Crystal; Space group; Method; V/N [Å³ per atom]; experimental value
GaBP2; R3m; DFT (LDA); 15; -
MgZr2TiBi2; Immm; PET-OMat-S (machine-learned potential); 23; -
monoclinic W3GeSi5; C2, No. 5; DFT (PBEsol); 14; -
tetragonal OsGa3; P42/mnm, No. 136; DFT (PBEsol); 18; -
AlGa7P2As6; Cm; GFN1-xTB (tight binding); 23; -
Mg3HgSTe3; P3m1; DFT (PBEsol); 31; -
wurtzite CdTe; P63mc; DFT (PBE); 36; CdTe (F-43m): volume 34.01 Å³/atom (diffraction)
orthorhombic Sn3Ge3Se3Te2S; Amm2, No. 38; DFT (PBEsol); 25; -